Simulation summary

hybrid DFT (HSE06) predicts that AlSc2Cs3Sb3H3 (R3) has a volume of 32.3 Å³/atom. DFT (r2SCAN) gives ZrCoZnIn (F-43m) a volume of 16.1 Å³/atom. DFT (PBEsol) predicts that Zn2HgMgTe4 (P-4m2) has a volume of 30.8 Å³/atom. hybrid DFT (HSE06) predicts that Zn3HgCdS5 (R3m) has a volume of 22.2 Å³/atom. HSEsol gives Hf3Se (Cmcm) a volume of 19.5 Å³/atom. DFT (r2SCAN) predicts that Al6Ga2Mn (P-62m) has a volume of 15.4 Å³/atom. HSEsol predicts that SrAlF6 (Fm-3m) has a volume of 18.2 Å³/atom. DFT (r2SCAN) predicts that TiV3C2Ge2 (P3m1) has a volume of 12.1 Å³/atom. hybrid DFT (HSE06) predicts that Mo2Sc4AsTe (Cmmm) has a volume of 21.0 Å³/atom. DFT (PBEsol) predicts that PdGdSb (F-43m) has a volume of 23.4 Å³/atom. SG4 predicts that Cd3Mg (I4/mmm) has a volume of 20.7 Å³/atom. Measurements on Cd3Mg (P63/mmc) find a volume of 21.22 Å³/atom (diffraction). GFN1-xTB (tight binding) predicts that Ge5Sn (Imm2) has a volume of 25.4 Å³/atom.